formula, space group, case, theory, remark, result, measured
InGaSb₂, "R-3m, rhombohedral", -, r2SCAN, doubtful: it includes the strain energy of another functional's geometry, ΔHf 0.02 eV atom⁻¹, -
InGaNAs, "Pmm2, orthorhombic", -1% biaxial strain in the (100) plane, LDA, -, density of states within about 0.2 eV of the Fermi energy 0.215 states/eV per atom; average band velocity magnitude at EF 4.485 10⁵ m/s, -
Mg₂STe, "P-4m2, tetragonal", -, PBE, without LO-TO splitting, maximum zone-center phonon frequency (no LO-TO splitting) 293 cm^-1, -
BaAuBi, "P6₃/mmc, hexagonal", at 1 GPa, PBEsol, -, volume 31.2 Å³/atom, BaAuBi (P63/mmc) at ambient pressure: volume 31.84 Å³/atom (diffraction)
disilver trioxide, "Fdd2, orthorhombic", -1.5% uniaxial strain along [001], PBEsol, -, longest Ag bond length in the first coordination shell 2.037 Å; average lateral strain 0.438 %, -
lanthanum yttrium oxide, "P3m1, trigonal", -, rSCAN, -, volume 14.9 Å³/atom, -
B4NPAs2, P-42m, -, PET-OMat-S (machine-learned potential), -, volume 11.2 Å³/atom, -
Sr₂ScNbO₆, "Amm2, orthorhombic", -3% biaxial strain in the (010) plane, PBEsol, -, "average in-plane normal stress (+ tensile, − compressive) -9.354 GPa", -
SrZn13, Fm-3c, -, PBEsol, -, density of states within about 0.4 eV of the Fermi energy 0.158 states/eV per atom, -
VCoSi, "F-43m, cubic", +3% uniaxial strain along [001], PET-OMat-S+D3(BJ) (machine-learned potential), -, strain energy per atom 8.467 meV atom⁻¹; stress along the uniaxial loading direction (positive for tension) 7.121 GPa, -
GaAlBi₂, "P3m1, trigonal", -, PBEsol, -, calculated energy gap 0.00 eV, -
Be₁₂Mn, "I4/mmm, tetragonal", -, SevenNet-0 (machine-learned potential), -, ΔHf -0.08 eV atom⁻¹, -
Ag₂PdO₂, "Immm, orthorhombic", at 8 GPa, RPBE, doubtful: the gap is so narrow that the bands may be crossed or inverted, calculated lowest direct band-gap energy E_dir 0.872 eV, -
anatase hafnia, "I4₁/amd, tetragonal", at 9 GPa, vdW-DF-cx, doubtful: it includes the strain energy of another functional's geometry, enthalpy relative to the fluorite phase 203.2 meV atom⁻¹, -
CoPdNi₂, "C2/m, monoclinic", -, r2SCAN, -, density of states within about 0.2 eV of the Fermi energy 1.026 states/eV per atom; average band velocity magnitude at EF 2.968 10⁵ m/s; spin polarization P close to the Fermi level -73.27 %; maximum local spin moment 2.093 μB, -
HZO, "I4₁/a, tetragonal", -, PBE, -, calculated energy gap 4.26 eV, -